As2Se3 (arsenic triselenide) [#12], Nb_As (3-fold site), sublattice concentration 1/12
functional: DFT-HSE06
calculated widest band gap in the vicinity of the Fermi level: 0.373 eV
calculated energy separation between the highest filled and lowest empty states: 0.000 eV
experiment: undoped As2Se3 (amorphous): optical gap = 1.8 eV (approximate)

LiAgAl2S4 [#82], neutral Al_i, 32-atom host supercell
functional: DFT-r2SCAN
calculated widest band gap in the vicinity of the Fermi level: 1.354 eV
calculated energy separation between the highest filled and lowest empty states: 0.000 eV

Zr3Pt4Sb4 [I-42m]
functional: EV93
calculated widest band gap in the vicinity of the Fermi level: 1.133 eV
calculated energy separation between the highest filled and lowest empty states: 1.133 eV

BaZrSiO5 [#15], Sr_Ba, sublattice concentration 1/4
functional: DFT-HSE06
calculated widest band gap in the vicinity of the Fermi level: 5.759 eV
calculated energy separation between the highest filled and lowest empty states: 5.759 eV

InAl3P2Sb2 [P3m1], neutral Sb-on-In antisite, 32-atom cell
functional: evGW@r²SCAN
calculated widest band gap in the vicinity of the Fermi level: 0.456 eV
calculated energy separation between the highest filled and lowest empty states: 0.456 eV

In2Si2O7 [Fd-3m], Ga substituting for In, 1 in 8
functional: DFT-PBEsol
calculated widest band gap in the vicinity of the Fermi level: 1.798 eV
calculated energy separation between the highest filled and lowest empty states: 1.798 eV

YMoN3 [#15], W_Mo, sublattice concentration 1/8
functional: DFT-HSE06
calculated widest band gap in the vicinity of the Fermi level: 3.028 eV
calculated energy separation between the highest filled and lowest empty states: 3.028 eV

In5AlP5As [Cm]
functional: DFT (LDA)
calculated widest band gap in the vicinity of the Fermi level: 0.665 eV
calculated energy separation between the highest filled and lowest empty states: 0.665 eV

BaLa2FeS5 [#140]
functional: DFT-HSE06
remark: doubtful: the cell isn't fully relaxed
calculated widest band gap in the vicinity of the Fermi level: 1.622 eV
calculated energy separation between the highest filled and lowest empty states: 1.622 eV
maximum local spin moment: 3.460 μB

ScCuSe2 [#10]
functional: GW (G0W0@r²SCAN)
calculated widest band gap in the vicinity of the Fermi level: 1.036 eV
calculated energy separation between the highest filled and lowest empty states: 1.036 eV

SnSb2Te4 [#166], Ru_Sn, sublattice concentration 1/4
functional: DFT-HSE06
calculated widest band gap in the vicinity of the Fermi level: 0.510 eV
calculated energy separation between the highest filled and lowest empty states: 0.510 eV

BaSr2MoN4 [#31], O_N (site 1 of 3), sublattice concentration 1/16
functional: HISS
calculated widest band gap in the vicinity of the Fermi level: 2.071 eV
calculated energy separation between the highest filled and lowest empty states: 1.374 eV
M_tot per cell: 1 μB
maximum local spin moment: 0.402 μB

Hf3Sn2S3Se7 [#156]
functional: BEEF-vdW
calculated widest band gap in the vicinity of the Fermi level: 0.652 eV
calculated energy separation between the highest filled and lowest empty states: 0.652 eV

alpha-PbO2-type tin dioxide [#60], Cu_Sn, sublattice concentration 1/16
functional: HISS
calculated widest band gap in the vicinity of the Fermi level: 1.586 eV
calculated energy separation between the highest filled and lowest empty states: 1.586 eV
M_tot per cell: 1 μB
maximum local spin moment: 0.571 μB
experiment: SnO2 (Pbcn): band gap = 3.74 eV (film, optical transmission)

Sc6MoO12 [#148]
functional: DSH
calculated widest band gap in the vicinity of the Fermi level: 4.856 eV
calculated energy separation between the highest filled and lowest empty states: 4.856 eV

KVS2O8 [R-3]
functional: DFT-HSE06
remark: doubtful
calculated widest band gap in the vicinity of the Fermi level: 3.350 eV

ordered Ba0.5Sr0.25Ca0.25S [#10]
functional: HSEsol
calculated widest band gap in the vicinity of the Fermi level: 2.939 eV
calculated energy separation between the highest filled and lowest empty states: 2.939 eV

GeSi5 [#9], B_Si (site 3 of 5), sublattice concentration 1/60
functional: DFT-r2SCAN
calculated widest band gap in the vicinity of the Fermi level: 0.714 eV
calculated energy separation between the highest filled and lowest empty states: 0.000 eV

Si2Te, freestanding sheet
functional: HISS
calculated widest band gap in the vicinity of the Fermi level: 0.534 eV
calculated energy separation between the highest filled and lowest empty states: 0.534 eV

KLi2LuSb2 [P-3m1]
functional: HSEsol
calculated widest band gap in the vicinity of the Fermi level: 1.133 eV
calculated energy separation between the highest filled and lowest empty states: 1.133 eV

MgCd2Hg4Te7 [#1], Al_Hg (site 2 of 4), sublattice concentration 1/8
functional: DFT-HSE06
calculated widest band gap in the vicinity of the Fermi level: 0.783 eV
calculated energy separation between the highest filled and lowest empty states: 0.000 eV

RaSr2S3 [#164]
functional: DFT-PBEsol
calculated widest band gap in the vicinity of the Fermi level: 2.152 eV
calculated energy separation between the highest filled and lowest empty states: 2.152 eV

Zn2In2S5 [#160], P_S (next to 1 Zn), sublattice concentration 1/20
functional: HISS
calculated widest band gap in the vicinity of the Fermi level: 1.192 eV
calculated energy separation between the highest filled and lowest empty states: 0.000 eV
maximum local spin moment: 0.184 μB
experiment: undoped Zn2In2S5 (IIIa, R3m): band gap = 2.62 eV (300 K, direct, E perpendicular to c, reflection)

wurtz-stannite MgCu2SiS4, Ni_Mg, sublattice concentration 1/4
functional: DFT-PBEsol
calculated widest band gap in the vicinity of the Fermi level: 1.427 eV
calculated energy separation between the highest filled and lowest empty states: 0.000 eV
experiment: undoped MgCu2SiS4 (Pmn21): band gap = 3.2 eV (powder, UV/Vis/NIR diffuse reflectance)

ordered In0.375Ga0.375Al0.25P [#25]
functional: AM05
calculated widest band gap in the vicinity of the Fermi level: 1.298 eV
calculated energy separation between the highest filled and lowest empty states: 1.298 eV

ScZnCrO4 [Imma], neutral Zn-on-Cr antisite, 28-atom cell
functional: PBEsol+SOC
remark: doubtful: the moment doesn't fit the electron count, so bands are partly filled on this k-mesh
calculated widest band gap in the vicinity of the Fermi level: 1.401 eV
calculated energy separation between the highest filled and lowest empty states: 0.000 eV

CuBC4N4 [P-43m], Zr substituting for Cu, 1 in 4
functional: DFT-HSE06
calculated widest band gap in the vicinity of the Fermi level: 2.539 eV
M_tot per cell: 1 μB
maximum local spin moment: 0.516 μB

Sb6S2Se2Te5 [#12]
functional: MVS
calculated widest band gap in the vicinity of the Fermi level: 0.708 eV
calculated energy separation between the highest filled and lowest empty states: 0.708 eV

ordered Sc0.5Al0.5N [#12], Sn_Al (site 3 of 3), sublattice concentration 1/8
functional: DFT-PBEsol
calculated widest band gap in the vicinity of the Fermi level: 0.877 eV
calculated energy separation between the highest filled and lowest empty states: 0.000 eV

Na2InRhO4 [#10], Ca_Na (site 1 of 2), sublattice concentration 1/8
functional: DFT-HSE06
calculated widest band gap in the vicinity of the Fermi level: 1.887 eV
calculated energy separation between the highest filled and lowest empty states: 1.887 eV
M_tot per cell: 1 μB
maximum local spin moment: 0.753 μB

Na2In2SiS6 [#9], neutral V_Na (5-fold site), 44-atom host supercell
functional: DFT-PBEsol
calculated widest band gap in the vicinity of the Fermi level: 2.174 eV
calculated energy separation between the highest filled and lowest empty states: 0.059 eV
experiment: undoped Na2In2SiS6 (monoclinic, Cc): band gap = 3.27 eV

KSe (dipotassium diselenide) [#189], Ca_K (site 1 of 2), sublattice concentration 1/18
functional: DFT-HSE06
calculated widest band gap in the vicinity of the Fermi level: 0.895 eV
calculated energy separation between the highest filled and lowest empty states: 0.000 eV